First-principles data

trigonal InAl$_2$BP$_4$ [P3m1], neutral $\mathrm{V_{Al}}$ (site 2 of 2), supercell of 32 atoms | HSE06 hybrid DFT (remark: doubtful) | total spin moment per cell: 0.500 μB | highest spin magnetic moment among all atomic sites: 0.068 μB
luzonite AlGa3As4 [P-43m] | GFN1-xTB (tight binding) | bulk modulus K: 48 GPa
CsKF2 [P4/mmm], (110) surface, 5.7 Å film | r2SCAN meta-GGA | E$_{surf}$: 0.13 J m-2
trigonal Ge$_2$Al$_2$Se$_5$ [P$\bar{3}$m1], two-dimensional structure, 1-layer slab | r2SCAN meta-GGA | electron affinity: 5.23 eV
WMoTeS$_3$, two-dimensional structure | DFT (PBEsol) | mean nearest-neighbour distance: 2.456 angstrom | geometric thickness (center to center of the outermost atoms): 3.483 angstrom | a: 3.184 angstrom | b: 5.897 angstrom | mean separation ⟨d⟩ between tellurium and its 3 closest neighbors: 2.818 angstrom | mean separation ⟨d⟩ between sulfur and its 3 closest neighbors: 2.415 angstrom
GaAl5N6 [P31m], (10-10) surface, 14.1 Å film | DFT (PBE) | E$_{surf}$: 2.20 J m-2
monoclinic Cd$_3$Zn$_2$S$_2$Se$_3$ [Cm] | Stillinger-Weber (force field) | G$_H$: 34.99 GPa | polycrystalline Young's modulus (Hill): 89.03 GPa
trigonal Ga$_4$Se$_3$S [P3m1], $\mathrm{Ge_{Ga}}$ (site 1 of 4), site fraction 1/16 | PBE+D3(BJ) | a: 3.756 angstrom | cell length c: 15.73 angstrom | mean dopant–neighbour distance over the 4 closest atoms: 2.533 angstrom | lattice volume change on a per-atom basis: 0.770 %
Zr3TiO8 [I-42m], neutral Ti interstitial, 24-atom cell, from the pure elements | SevenNet-l3i5 (machine-learned potential) | defect formation enthalpy ΔH$_f$: 1.27 eV
Ag9In2Sn [P2/m], neutral Sn interstitial, 24-atom cell, from the pure elements | PET-OMAD-S (machine-learned potential) | defect formation enthalpy ΔH$_f$: 2.39 eV
trigonal In$_2$AlGaTe$_4$ [P3m1], $\mathrm{Si_{Al}}$, site fraction 1/4 | rev-vdW-DF2 (remark: doubtful: the moment doesn't fit the electron count, so bands are partly filled on this k-mesh) | total spin moment per cell: 0.731 μB | highest spin magnetic moment among all atomic sites: 0.099 μB
2H-MoTe$_2$ | rev-vdW-DF2 | volume: 25.6 A^3/atom [observed: volume 24.96 Å³/atom (diffraction)]